Computed values

1. monoclinic ScGaIn2S6 [Pm, monoclinic]: v2-sregTM CBM effective mass 0.43 m₀
2. triclinic BaK2HfSe3S [P1, triclinic]: AM05 CBM effective mass 0.98 m₀
3. monoclinic La2ScZrP4 [P2/m, monoclinic]: optB88-vdW theoretical E_gap 0.0 eV
4. cubic GeTe [Fm-3m]: LAK theoretical E_gap 0.2 eV [measured: GeTe (R3m): optical gap 0.5 eV]
5. cubic Mg2AlNbO6 [Fm-3m, cubic]: DFT (PBEsol) CBM effective mass 0.31 m₀
6. orthorhombic NbRu2Mo3 [Amm2, orthorhombic]: HISS theoretical E_gap 0.0 eV
7. Bi2As3P3S12 [Pm]: DFT-LDA CBM effective mass 0.28 m₀
8. orthorhombic PbSn [Pmma, orthorhombic]: r2SCAN meta-GGA electronic DOS in a window of about ±0.2 eV centered on the Fermi energy 0.164 states/eV per atom, ⟨vF⟩ 6.617 10⁵ m/s
9. monoclinic K5InO4 [P2/m, monoclinic]: SevenNet-l3i5 (machine-learned potential) (remark: doubtful: it relaxed to a cell whose proportions differ from the given one's by over 8%) cell volume per atom 25 Å^3/atom
10. rhombohedral AuInSe2 [R-3m, rhombohedral]: DFT (PBEsol) cell volume per atom 27 Å^3/atom
11. cubic Rb2LiSbCl6 [Fm-3m, cubic]: r2SCAN meta-GGA cell volume per atom 28 Å^3/atom
12. L12 VIr3, at a pressure of 3 GPa: MS2 theoretical E_gap 0.0 eV
13. rhombohedral CdZn5Se6 [R3m, rhombohedral]: HSE06 hybrid DFT theoretical minimum direct band gap 1.957 eV [measured: CdZn5Se6 (alloy, F-43m): band gap 2.43 eV (295 K, free-exciton photoluminescence)]
14. monoclinic Be3ZnSeTe3 [Pm, monoclinic], (100) plane strained biaxially by -2%: r2SCAN meta-GGA (remark: without LO-TO splitting) ω_max(Γ) 536 cm^-1
15. hexagonal BaAu2 [P6/mmm, hexagonal], using the BaCu2 cell parameters: DFT (PBEsol) electronic DOS in a window of about ±0.2 eV centered on the Fermi energy 0.457 states/eV per atom, ⟨vF⟩ 5.893 10⁵ m/s
16. orthorhombic NiRhAl3 [Cmcm, orthorhombic]: HSE06 hybrid DFT theoretical E_gap 0.0 eV